First-principles data

At the r2SCAN level, ScCrS3 in P6322 shows a ΔH_f of -1.57 eV atom⁻¹. According to r²SCAN+rVV10, bobierrite (Mg3(PO4)2·8H2O) has a ΔH_f of -1.73 eV atom⁻¹. According to r²SCAN+rVV10, CsInPo2 in I4/mcm has a ΔH_f of -0.75 eV atom⁻¹. At the r²SCAN+rVV10 level, NiZnP in Pnma shows a ΔH_f of -0.29 eV atom⁻¹. According to r2SCAN, Al6ON3 in P3m1 has a ΔH_f of -1.35 eV atom⁻¹. According to r2SCAN, RbFeSiO4 in C2 has a ΔH_f of -2.32 eV atom⁻¹. At the r2SCAN level, Ba4Ta2O9 in Pnma (non-spin-polarized) shows a ΔH_f of -3.19 eV atom⁻¹. According to r2SCAN, BaMg3O4 in Cm has a ΔH_f of -2.66 eV atom⁻¹. According to r2SCAN, ordered Rb0.25K0.5Li0.25Ge0.75Si0.25 in P2_12_12_1 has a ΔH_f of -0.29 eV atom⁻¹. At the HSE06 level, CuAl2O4 in I4_1/amd shows a ΔH_f of -2.43 eV atom⁻¹. As measured, CuAl2O4 (Fd-3m) has a formation enthalpy of -1824 kJ/mol, or -2.701 eV/atom (powder, DSC of the reaction with CO). At the r2SCAN level, Y2Ge in I4/mmm shows a ΔH_f of -0.74 eV atom⁻¹. According to r2SCAN, LaTi4Pd2 in P4_2/mnm has a ΔH_f of -0.34 eV atom⁻¹. At the r²SCAN+rVV10 level, Ag2Bi2O3 in P2 shows a ΔH_f of -0.89 eV atom⁻¹. At the r2SCAN level, Zr3O in P-31m shows a ΔH_f of -1.47 eV atom⁻¹. According to r²SCAN+rVV10, LiBi2AsTe2 in P-3m1 has a ΔH_f of -0.39 eV atom⁻¹. At the r2SCAN level, BaGeO2 in P-1 shows a ΔH_f of -2.30 eV atom⁻¹.